DFT results

wurtzite aluminum antimonide, +1% (10-10) biaxial strain
functional: PET-OMat-S (machine-learned potential)
cell volume per atom: 30.7 A^3/atom
measured: unstrained AlSb (F-43m): volume = 28.86 Å³/atom (diffraction)

monoclinic Sc5N4P (C2/m, #12)
functional: PET-OMAD-S (machine-learned potential)
Voigt–Reuss–Hill shear modulus: 110.2 GPa
Young's modulus E in the Hill approximation: 265.0 GPa

tetragonal MgAlCH (P4/mmm, #123), -0.75% uniaxial strain parallel to [110]
functional: SevenNet-0 (machine-learned potential)
remark: doubtful: it relaxed to a cell whose proportions differ from the given one's by over 8%
cell volume per atom: 9.6 A^3/atom

trigonal germanium diselenide (GeSe2) (P-3m1, #164), keeping the TiSe2 lattice
functional: PBE+D3(BJ)
remark: doubtful
mean Fermi speed: 4.358 10⁵ m/s

orthorhombic ordered CdSe0.5S0.5 (Pmn21, #31)
functional: HSE06@PBE
calculated minimum direct band gap: 1.445 eV

hexagonal TiSiC2 (P63mc, #186), +1% (0001) biaxial strain
functional: DFT (PBE)
remark: without LO-TO splitting
highest Γ-point phonon frequency: 775 1/cm

cubic ordered KTa0.5Nb0.5O3 (Fm-3m, #225)
functional: DFT-LDA
lowest Γ-point phonon frequency excluding acoustic modes (imaginary reported as negative): -29.81 1/cm
average high-frequency dielectric constant: 5.954
isotropically averaged refractive index n(λ → ∞): 2.440
double refraction (ne − no): 0.000
measured: KTa0.5Nb0.5O3 (alloy): refractive index = 2.275 (film, at 488 nm)

TiHfSe4 (P-6m2), on the lattice of TiReSe4
functional: PBE+D3(BJ)
calculated bandgap: 0.00 eV

cubic ScGe2TaO6 (Fm-3m, #225), at p = 1.5 GPa
functional: MACE-MPA-0 (machine-learned potential)
cell volume per atom: 13.1 A^3/atom

3C-silicon carbide
functional: GFN1-xTB (tight binding)
bulk modulus: 205 GPa
measured: bulk modulus = 210 GPa (β (cubic))

cubic Nb4GeC3 (P-43m, #215)
functional: WC
cell volume per atom: 16.2 A^3/atom

rhombohedral InAu (R-3m, #166)
functional: DFT (r2SCAN)
density of states within about 0.2 eV of the Fermi energy: 0.340 states/eV per atom

MnFe2CoNi2 (P2/m), +1.6% uniaxial strain along [010]
functional: DFT (PBE)
calculated bandgap: 0.00 eV

trigonal ordered Sn0.125Si0.875 (P3m1, #156)
functional: BLYP
density of states within about 0.2 eV of the Fermi energy: 0.073 states/eV per atom

HgSbSe2S, nanosheet
functional: DFT (PBE)
conduction band minimum below the vacuum level: 4.98 eV

monoclinic Sn2MoS6 (C2/m, #12), -2% uniaxial strain parallel to [100]
functional: rev-vdW-DF2
cell volume per atom: 21.3 A^3/atom

hexagonal Ti4AlC2Bi (P-6m2, #187), keeping the Ti4AlC2Sb lattice
functional: DFT (r2SCAN)
calculated bandgap: 0.00 eV

ScAsSe2Te, nanosheet
functional: revPBE
calculated bandgap: 0.30 eV

trigonal ScGe2InTe5 (P3m1, #156), +1% (0001) biaxial strain
functional: DFT-LDA
D(EF): 0.111 states/eV per atom

monoclinic AgLiP2S6 (C2, #5), -1.5% (010) biaxial strain
functional: DFT (PBEsol)
cell volume per atom: 19.9 A^3/atom

La3Zr3In2C2 (P-4m2)
functional: DFT (r2SCAN)
D_calc: 6.701 g cm⁻³
mean nearest-neighbour (NN) spacing: 2.587 Å
unit-cell edge length a: 4.877 Å
unit-cell edge length c: 9.835 Å
average La-site bond length (2 nearest neighbors): 2.541 Å

tetragonal FeCuK2Br6 (P4/mmm, #123)
functional: AM05
density of states within about 0.2 eV of the Fermi energy: 0.633 states/eV per atom
degree of spin polarisation around EF: -54.64 %
largest single-site spin moment (m_max): 3.477 Bohr magnetons

LiMnAsO4 (Pnma), +1% uniaxial strain along [001]
functional: DFT (PBE)
remark: not the ground state
net spin moment: 0.71 Bohr magnetons per atom

rock-salt ZrN (Fm-3m)
functional: TPSS
stiffness matrix element C44: 118.5 GPa
Poisson's ratio (Voigt–Reuss–Hill average): 0.250
isotropic aggregate VP: 8.022 km/s
polycrystalline shear wave velocity: 4.629 km/s
θD from elastic constants: 666.4 K
measured: C44 = 138 GPa (rock salt), Poisson's ratio = 0.25, Debye temperature = 515 K (calorimetric)

BaAl2ZrO6 (R32), at 1.5 GPa
functional: DFT (PBEsol)
cell volume per atom: 10.8 A^3/atom

monoclinic Al2ScYN4 (P2/m, #10), -0.5% (001) biaxial strain
functional: DFT-LDA
lowest Γ-point phonon frequency excluding acoustic modes (imaginary reported as negative): 127.9 1/cm

tetragonal Co3Ru2Si10 (I4/mmm, #139)
functional: PET-OMat-S (machine-learned potential)
stiffness matrix element C44: 81.27 GPa
Poisson's ratio (Voigt–Reuss–Hill average): 0.344
isotropic aggregate VP: 6.763 km/s
polycrystalline shear wave velocity: 3.301 km/s
θD from elastic constants: 460.4 K

Ga6AsSb5 (Cm)
functional: PET-MAD-S 1.6 (machine-learned potential)
E_f: -0.26 eV atom⁻¹

orthorhombic Hf2LuKO6 (Pmm2, #25)
functional: DFT (PBE)
average electron effective mass: 0.56 m0

BaSrHfNbO6 (F-43m)
functional: SCAN
cell volume per atom: 13.7 A^3/atom

Pb2CuZnO4 (P4/mmm)
functional: DFT (PBE)
density of states within about 0.2 eV of the Fermi energy: 0.105 states/eV per atom

Ruddlesden-Popper Zr2Ba3S7 (I4/mmm, #139), -2.4% (001) biaxial strain
functional: HSEsol
calculated bandgap: 1.20 eV
measured: unstrained Zr2Ba3S7 (P42/mnm): band gap = 1.28 eV (single crystal, 295 K, photoluminescence peak)